First-principles data

compound	space group	system	functional	remark	result	observed
AuCo2Fe2Ti	Imm2	+2% biaxial strain parallel to (001)	DFT-PBEsol	doubtful	net spin moment 1.02 Bohr magnetons per atom	-
HfSnTi2	Pmmm	-	DFT-PBEsol	without LO-TO splitting	highest phonon wavenumber at q = 0 (without LO–TO splitting) 229 1/cm	-
O8SeTe3	Pm	-	SevenNet-0+D3(BJ) (machine-learned potential)	doubtful: it relaxed to a cell whose proportions differ from the given one's by over 8%	highest phonon frequency at q = 0 for the cell used in the calculation 794.2 1/cm; enthalpy of mixing ΔH_mix from the Pmc21 end members SeO2 and TeO2 6.568 meV atom⁻¹	-
alpha-quartz germanium dioxide	P3121	-	DFT-HSE06	doubtful: two programs disagree under PBEsol	mean nearest-neighbor separation 1.739 Å	-
zinc chloride	I-42d	-	DFT-r2SCAN	-	average volume per atom 25.3 Å³ per atom	ZnCl2 (P21/c): volume = 25.10 Å³/atom (diffraction)
VB2	R-3m	+1.6% uniaxial strain along [0001], other dimensions held	DFT-PBEsol	-	electronic density of states near the Fermi level (within about 0.2 eV) 0.200 states/eV per atom; strain energy Es 4.073 meV atom⁻¹; uniaxial stress (tension positive) 9.520 GPa	-
Au2S4SiZn	Pmn21	-	DFT-PBEsol	-	average volume per atom 20.1 Å³ per atom	-
AsO3Sc	R3m	-	DFT-PBEsol	-	static εr 9.9	-